{"formula": "triclinic BiBr (bismuth monobromide)", "sg": "P-1, #2", "xc": "HISS", "theoretical largest gap near EF [eV]": 1.150, "theoretical HOMO-LUMO energy gap ΔEHL [eV]": 1.150, "lab value": "BiBr (C2/m): band gap 0.26 eV (4.2 K, scanning tunnelling spectroscopy away from step edges)"}